DFT results

Task: estimate the RPBE result for the (001) surface plane of TiRhAl5 (P4/mmm, No. 123).
Answer: DFT-RPBE CO adsorption energy -1.21 eV

Q: What does r2SCAN+rVV10 give for AgCuHgGeS4 (I-4)?
A: The bulk elastic modulus is 73 GPa.

Task: estimate the r2SCAN result for Sr2TaN3 (C2/c).
Answer: average volume per atom 17.8 Å³ per atom
Experimentally, it has a volume of 17.68 Å³/atom (diffraction).

Task: estimate the r2SCAN result for Y3FeAl3Si2 (P-62m, No. 189).
Answer: ρ 4.44 g/cm³, E_hull (compound itself excluded from the hull) 6 meV/atom, E_coh per atom 4.78 eV atom⁻¹ and density of states at the Fermi level 0.17 per eV per atom

Task: estimate the r2SCAN result for ScAgZn4 (F-43m, No. 216).
Answer: average volume per atom 15.8 Å³ per atom

Task: estimate the r2SCAN result for Rh2Ga5 (C2/c, No. 15).
Answer: net magnetic moment μ 0.00 μ_B/atom

Q: What does r2SCAN give for Sc3GeSe2 (Immm, No. 71)?
A: The ρ is 4.90 g/cm³, the E_hull (compound itself excluded from the hull) is -20 meV/atom, the E_coh per atom is 5.10 eV atom⁻¹ and the density of states at the Fermi level is 0.31 per eV per atom.

Q: What does r2SCAN give for Pd48GeP15 (Cm)?
A: The average volume per atom is 14.7 Å³ per atom.

Task: estimate the r2SCANh result for NaAlTe2 (I4/mcm).
Answer: calculated smallest direct band-gap energy Eg,dir 2.28 eV, calculated band-gap energy (incl. SOC) 2.20 eV, ρ 4.32 g/cm³ and E_hull (compound itself excluded from the hull) 12 meV/atom

Q: What does HSE06+D3 give for Ag2GeTe2S (Cmc21, No. 36)?
A: The net magnetic moment μ is 0.00 μ_B/atom.

Q: What does the study of adsorption in HSE06 (starting from r2SCAN's structures) give for the (10-10) surface plane of Zr5GeSb3 (P63/mcm, No. 193)?
A: The energy of oxygen adsorption with the Heyd–Scuseria–Ernzerhof (HSE06) functional is -2.252 eV.

Task: estimate the r2SCAN+rVV10 result for RaGaAlSe4 (P4/nbm).
Answer: ΔEf -1.36 eV atom⁻¹

Task: estimate the HSE06 result for Zn2TaN3 (Cmc21, No. 36).
Answer: calculated Eg 3.52 eV
Measurements on Zn2TaN3 (alloy, P63mc) find a band gap of 2.4 eV (film, UV-Vis absorption).

Q: What does r2SCAN+rVV10 give for TlAsO2 (Cc, No. 9)?
A: The ρ is 7.05 g/cm³, the E_hull (compound itself excluded from the hull) is -11 meV/atom and the E_coh per atom is 3.95 eV atom⁻¹.

Task: estimate the r2SCAN result for ScInS3 (Cmc21, No. 36).
Answer: ρ 3.53 g/cm³, E_hull (compound itself excluded from the hull) 45 meV/atom and E_coh per atom 4.48 eV atom⁻¹

Q: What does r2SCAN give for LiGaS2 (Pna21, No. 33)?
A: The average volume per atom is 20.1 Å³ per atom.
When it is measured, the volume is 20.01 Å³/atom (diffraction).